- γ-Nb₄N₃: LDA DOS within ~0.2 eV of EF 0.386 states/eV per atom
- In2AlP3 (space group P3m1), -1.6% uniaxial strain along [0001]: GLLB-SC mh* (harmonic average over directions) 0.263 m₀
- Ta1 W4 (space group R3̄m, #166): rev-vdW-DF2 formation enthalpy -0.08 eV/atom
- γ-InSe (space group R3m, #160), under an applied pressure of 1.5 GPa: PET-OMAD-S+D3(BJ) (machine-learned potential) (remark: without LO-TO splitting) maximum zone-center phonon frequency (no LO-TO splitting) 235 1/cm; vs measured: InSe (γ (3R), R3m) at ambient pressure: highest zone-centre phonon 225 cm⁻¹ (single crystal, A1 nonpolar mode, Raman scattering)
- Ag7 Li1 O4 (space group R3̄m, #166): PBEsol formation enthalpy -0.29 eV/atom
- pyrite-type HAlO₂: LAK computed electronic band gap 6.66 eV
- brownmillerite-type Sr₂In₂O₅: r2SCAN crystallographic density Dx 5.702 g/cm³, mean nearest-neighbour distance 2.169 Å, a 15.89 Å, lattice constant b 6.079 Å, cell parameter along the c axis 5.846 Å, mean distance d_avg of the 7 nearest atoms from the Sr site 2.653 Å; vs measured: a = 15.84, b = 6.049, c = 5.81 Å (diffraction, on the paper's own axes)
- Cr1 P1 S4, isolated sheet, +0.5% in-plane biaxial strain: PBE electron affinity 5.04 eV
- Co2 Fe3 Pd1 (space group P3̄m1, #164): EAM (force field) isotropic shear modulus μ (Hill approximation) 62.42 GPa, Young's modulus (Voigt–Reuss–Hill average) 168.3 GPa, elastic constant C11 305.0 GPa, elastic constant C12 137.4 GPa, elastic constant C13 110.0 GPa, elastic constant C33 336.9 GPa
- Ge4 S2 Se1 Te1 (space group Cm, #8): rev-vdW-DF2 crystallographic density Dx 4.937 g/cm³, mean nearest-neighbour distance 2.524 Å, a 8.922 Å, lattice constant b 7.744 Å, cell parameter along the c axis 11.75 Å, angle β between the conventional lattice vectors a and c 111.6 deg
- alpha-Zn₃P₂ (space group P4₂/nmc, #137): PBE a 8.120 Å, cell parameter along the c axis 11.43 Å, crystallographic density Dx 4.549 g/cm³, mean nearest-neighbour distance 2.367 Å, shortest bond length from Zn to its first coordination sphere 2.338 Å, longest Zn bond length in the first coordination shell 2.622 Å; vs measured: a = 8.097, c = 11.45 Å (tetragonal), density 4.55 g/cm³ (288 to 298 K)
- ordered Sc₀.₅In₀.₅N (space group R3̄m, #166): LDA cell volume per atom 11.6 Å³/atom
- Pt2Mo-type VNi₂, -3% uniaxial deformation along [010]: PBEsol DOS within ~0.2 eV of EF 0.856 states/eV per atom, average Fermi velocity 3.322 10⁵ m/s, ΔE vs. the undeformed cell 4.392 meV atom⁻¹, uniaxial stress (tension positive) -3.742 GPa
- 1T-SnSe2 (space group P-3m1): PET-OMAD-S+D3(BJ) (machine-learned potential) isotropic shear modulus μ (Hill approximation) 20.62 GPa, Young's modulus (Voigt–Reuss–Hill average) 54.41 GPa, elastic constant C11 110.8 GPa, elastic constant C12 41.41 GPa, elastic constant C13 37.67 GPa, elastic constant C33 46.45 GPa
- ordered In₀.₅Ga₀.₅Se, isolated sheet, -0.75% in-plane biaxial strain: PBE (remark: doubtful) electron affinity 4.46 eV
- Cu2NiSn (space group Amm2): PBEsol DOS within ~0.2 eV of EF 0.444 states/eV per atom
- LaGaAlSb3 (space group P3m1): PET-MAD-S 1.6 (machine-learned potential) isotropic shear modulus μ (Hill approximation) 18.24 GPa, Young's modulus (Voigt–Reuss–Hill average) 47.70 GPa, elastic constant C11 68.68 GPa, elastic constant C12 18.83 GPa, elastic constant C13 27.64 GPa, elastic constant C33 92.92 GPa
- Ba2BiTaS6 (space group Fm-3m), at 4 GPa: HSE06@PBE computed electronic band gap 1.72 eV
- Mn3 Pt2 W3 (space group P6̄m2, #187): WC (remark: doubtful: it includes the strain energy of another functional's geometry) formation enthalpy -0.05 eV/atom
- tetragonal YOCl (space group P4/nmm), +1.12% shear strain between [001] and [100]: PET-MAD-S 1.6 (machine-learned potential) ΔE vs. the undeformed cell 0.219 meV atom⁻¹, σ_shear 0.368 GPa
- Hf1 Li8 O6 (space group R3̄, #148), +1.2% (0001) biaxial strain: HSE06@PBE computed smallest valence-to-conduction band gap at the same k-point 7.252 eV
- Ag1 In1 Zr2 (space group P4mm, #99): LDA DOS within ~0.2 eV of EF 0.836 states/eV per atom, average Fermi velocity 3.436 10⁵ m/s
- Li1 Se3 Ta1 (space group R3̄c, #167): PBEsol cell volume per atom 22.0 Å³/atom
- O2 Si1 (space group P6₃22, #182): SevenNet-0+D3(BJ) (machine-learned potential) cell volume per atom 15.7 Å³/atom; vs measured: O2 Si1 (P3221): volume 12.56 Å³/atom (diffraction)